Calculations on Mg3HgTe4 [P-43m] (+3% uniaxial deformation along [001], cell otherwise fixed) with LDA yield a theoretical band gap of 0.93 eV.
With PBEsol, we obtain for BaIn2 [Imma] (+1.5% isotropic strain within the (001) plane) a volume of 31.7 Å³/atom.
Calculations on YScInGaN4 [Pm] with r2SCAN+D3(BJ) yield a mean electron effective mass of 0.26 m_e.
With PET-OMAD-S (machine-learned potential), we obtain for Li3Pb [Fm-3m] (P = 3 GPa) (remark: without LO-TO splitting) a highest zone-center phonon frequency of 368 cm-1.
Calculations on BaLaZn2Ge2 [P-3m1] with HSE06 (remark: without LO-TO splitting) yield a highest zone-center phonon frequency of 223 cm-1.
With HSE06, we obtain for TiGe3O8 [P-4m2] (remark: doubtful: it includes the strain energy of another functional's geometry) an energy of mixing from TiO2 and GeO2 in the Fd-3m structure of -23.33 meV/atom.
With r2SCANh, we obtain for Mg5Se4Te [R3m] a theoretical band gap of 2.64 eV.
With r²SCAN, we obtain for lanthanum scandium oxide [P-6m2] (in the LaYO3 lattice) a theoretical smallest direct gap of 2.282 eV. As measured, unstrained LaScO3 (Pnma) has a band gap of 6.0 eV (onset of optical conductivity).
Calculations on NaRbBi2Se4 [C2] (on the lattice of NaRbBi2S4) with HSE06 yield a theoretical band gap of 1.51 eV.
With PET-OMAD-S (machine-learned potential), we obtain for Rh3Ag2Sb [P-3m1] (-1.2% isotropic strain within the (0001) plane) (remark: without LO-TO splitting) a highest zone-center phonon frequency of 229 cm-1.
With GAM, we obtain for SnPbGe3Si3 [Pm] a theoretical band gap of 0.00 eV.
Calculations on strontium dioxide [Immm] with TPSS (remark: doubtful: it includes the strain energy of another functional's geometry) yield an energy relative to the C2/c structure of 11.63 meV/atom.
With vdW-DF3-opt1, we obtain for Mg3Pb3Se5Te [P3m1] (in the Mg3Cd3Se5Te lattice) a theoretical band gap of 0.79 eV.
Calculations on Co4AsP3SeS3 [R3] with PBEsol yield a transverse speed of sound in a polycrystal of 4.606 km/s and an elastic Debye temperature of 637.9 K.
Calculations on Au2In3Sn [R3m] with r²SCAN yield a phonon-limited resistivity at 300 K of 11.7 μΩ cm.
Calculations on NbNiGe [P6_3mc] with MS-B86bl yield a volume of 14.3 Å³/atom.
Calculations on SnPtS3Se [Cm] (under uniaxial strain of +3% in the [001] direction) with r2SCAN+D3(BJ) yield an energy relative to the unstrained cell of 8.045 meV/atom and a uniaxial stress, positive in tension of 3.940 GPa.
Calculations on In6P2AsSb3 [P3m1] with SevenNet-l3i5 (machine-learned potential) yield an elastic constant C44 of 15.28 GPa, a Poisson's ratio (Hill average) of 0.307, a Vickers hardness (empirical estimate) of 2.719 GPa, a longitudinal speed of sound in a polycrystal of 3.542 km/s, a transverse speed of sound in a polycrystal of 1.868 km/s and an elastic Debye temperature of 196.0 K.
With HSE06, we obtain for Pb5SnTe6 [C2/m] (ε_biax = +2.25% in the (100) plane, all other strains zero) a mean distance to the nearest neighbour of 3.270 Å, a shortest distance from Te to its first shell of neighbours of 3.250 Å and a longest distance from Te to its first shell of neighbours of 3.332 Å.
Calculations on rubidium ozonide [P2_1] with MACE-MPA-0 (machine-learned potential) (remark: doubtful: it relaxed to a cell whose proportions differ from the given one's by over 8%) yield a bulk modulus of 19 GPa.
With AK13, we obtain for Ag8SF6 [R-3] a theoretical smallest direct gap of 0.999 eV.
With r2SCAN+D3(BJ), we obtain for In3Ga2P2Sb3 [C2] (+0.8% isotropic strain within the (010) plane) an energy relative to the unstrained cell of 0.959 meV/atom and a mean in-plane stress, positive in tension of 0.676 GPa.
With PBEsol, we obtain for Mg2CdZnSe4 [Cm] a static dielectric constant of 8.8.
With PBEsol, we obtain for CsI2 [C2/m] a lattice constant a of 7.207 Å, a lattice constant b of 7.204 Å, a lattice constant c of 12.54 Å, a density of 4.118 g/cm³, a mean distance to the nearest neighbour of 3.296 Å and a β of the conventional cell of 106.6 °.
With mTASK, we obtain for Ca4TeSeF4 [Cmmm] a hole mass (harmonic mean over directions) of 0.591 m_e.
Calculations on zinc-blende CdTe [F-43m] (+3% uniaxial strain along [110]) with r²SCAN (remark: doubtful) yield a static dielectric constant of 10.9. Experimentally, unstrained CdTe (zincblende, F-43m) has a static permittivity of 10.2 (300 K).
Calculations on CaBiS2Br [C2/m] with HSE06 yield a theoretical smallest direct gap of 2.916 eV.
With r²SCAN, we obtain for Co4Pd [Immm] (remark: without LO-TO splitting) a highest zone-center phonon frequency of 250 cm-1.
Calculations on KAlSiO4 [I-4] with SOGGA11 yield a formation energy of -2.54 eV/atom. In experiments on KAlSiO4 (kaliophilite), the formation enthalpy is -2050 kJ/mol (single crystal, 298 K).
With r²SCAN, we obtain for SrCaN4 [C2] (+2% uniaxial strain along [010]) a lowest optical phonon at the zone centre (negative if imaginary) of 143.0 cm⁻¹.
With PBEsol, we obtain for Pb3ZnSTe3 [R3m] a lowest optical phonon at the zone centre (negative if imaginary) of 35.14 cm⁻¹.
With PBEsol, we obtain for In2SeBr4 [I4/mmm] (remark: without LO-TO splitting) a highest zone-center phonon frequency of 172 cm-1.